First-principles data

Within r2SCAN0, C5H10N2O7P2 [P-1] (at 4 GPa) is found to have a computed smallest direct gap of 7.212 eV. Within GW (G₀W₀@r2SCAN), AgHgSI [Pmma] is found to have a computed smallest direct gap of 2.378 eV. Within HSEsol, LiAg2SbSe4 [I-42m, #121] is found to have a computed smallest direct gap of 1.029 eV and a hole mass (harmonic mean over directions) of 0.327 m_e. Within HSE06+D3(BJ), C20H10N4S2 [P-1] is found to have a computed smallest direct gap of 1.449 eV. As measured, unstrained CdTiO3 (Pnma) has a band gap of 2.8 eV (powder, diffuse reflectance). cadmium metatitanate (CdTiO3) [Pnma, #62] (-0.8% axial strain in the [001] direction) was studied in evGW0@r2SCAN, where its computed smallest direct gap equals 3.840 eV and its median energy of the optical transitions equals 7.117 eV. Within hybrid DFT (HSE06), In2CaSiO6 [Cc, #9] is found to have a computed smallest direct gap of 3.845 eV. Na4SeO5 [I4] (on the lattice of Na4TeO5) was studied in DSH, where its computed smallest direct gap equals 6.084 eV. ZrPtS4 [P2/m] (+1% uniaxial strain along [001], other dimensions held) was studied in GW (G₀W₀@HSE06), where its computed smallest direct gap equals 2.169 eV. Within hybrid DFT (HSE06), Cd2PbSe3 [P3m1, #156] is found to have a computed smallest direct gap of 1.886 eV. Within mTASK, Sc3BP4 [R3m, #160] is found to have a computed smallest direct gap of 1.899 eV. BaB2F8 [P-3m1, #164] (lattice fixed to that of SrB2F8) was studied in hybrid DFT (HSE06), where its computed smallest direct gap equals 10.60 eV. Within hybrid DFT (HSE06), calcium metaborate (CaB2O4) [I4/m, #87] is found to have a computed smallest direct gap of 7.388 eV and a hole mass (harmonic mean over directions) of 1.763 m_e. Within mBJ, Al3ScN4 [R3m, #160] ((11-20) in-plane biaxial strain of -1.5%) is found to have a computed smallest direct gap of 4.330 eV. C4H12I4N2 [P-1, #2] (under 3 GPa pressure) was studied in evGW0@r2SCAN, where its computed smallest direct gap equals 3.810 eV. Al3GaY3P7 [R3m, #160] was studied in GW (G₀W₀@PBEsol), where its computed smallest direct gap equals 1.931 eV. Within DFT (PBEsol), ZnCd4STeSe3 [C2, #5] is found to have a computed smallest direct gap of 0.541 eV.